Computed values

At the PBEsol level, NaAgClBr (R3m) ((0001) in-plane biaxial strain of +0.75%) shows a volume per atom of 22.8 Å^3/atom. According to LDA, In3PAs2 (P3m1) has a volume per atom of 26.4 Å^3/atom. At the PBEsol level, CaMnBi2 (I-4m2) ([100] axis strained uniaxially by +4.5%) shows a volume per atom of 26.5 Å^3/atom. Experiment gives unstrained CaMnBi2 (P4/nmm) a volume of 28.05 Å³/atom (diffraction). According to MACE-MPA-0 (machine-learned potential), FeZnO2 (P-6m2) (remark: not the ground state) has a volume per atom of 12.2 Å^3/atom. At the PBEsol level, Cu2CdSiTe4 (I-42m) (at a pressure of 4 GPa) shows a volume per atom of 25.7 Å^3/atom. According to PET-OMAD-S (machine-learned potential), Ga4AlP2As3 (R3m) has a volume per atom of 21.7 Å^3/atom. At the PBE level, Pb2CdSeTe2 (I4mm) ((001) in-plane biaxial strain of +2%) shows a volume per atom of 32.5 Å^3/atom. At the PET-OMAD-S+D3(BJ) (machine-learned potential) level, Ga2AlAs2Sb (Cm) ([001] axis strained uniaxially by -0.75%) shows a volume per atom of 23.8 Å^3/atom. According to PET-OMat-S (machine-learned potential), zinc-blende cadmium(II) sulfide (F-43m) has a volume per atom of 26.1 Å^3/atom. Experiment gives it a volume of 24.81 Å³/atom (diffraction). According to PET-OMat-S (machine-learned potential), MnFePtNi (Pmmm) (+0.5% biaxial strain in the (001) plane) has a volume per atom of 13.0 Å^3/atom. According to LDA, L12 GaNi3 has a volume per atom of 10.7 Å^3/atom. According to PBEsol, NiAl2B6 (R-3m) has a volume per atom of 8.2 Å^3/atom. According to PBEsol, TaVSe5 (Pm) has a volume per atom of 27.7 Å^3/atom. According to rev-vdW-DF2, LiAuTaI6 (R3) has a volume per atom of 33.3 Å^3/atom. According to r²SCAN, CoSn (Pm-3m) has a volume per atom of 15.4 Å^3/atom. At the PBE+SOC level, CsCdI2Br (Pmmm) shows a volume per atom of 40.6 Å^3/atom.